CdBiP in C2, (11-2) surface by r2SCAN+rVV10 → specific surface energy 0.52 J/m^2
silicon monosulfide (SiS) in Pnma, orthorhombic by r2SCAN+rVV10 → elastic shear modulus 30 GPa, Young's modulus 67 GPa
Al1 Fe1 H6 Li1 in P63, hexagonal, (10-10) face, spin-unpolarized by r²SCAN → specific surface energy 0.76 J/m^2
ScCrO3 in Pnma by r2SCAN+U → maximum local magnetic moment 2.36 Bohr magnetons, magnetization 0.00 T, energy gain of the FM state over the most stable alternative spin configuration -14 meV per magnetic atom; vs experiment: ordered moment = 2.7 μB (for Cr, at 1.5 K, by neutron diffraction, on a powder)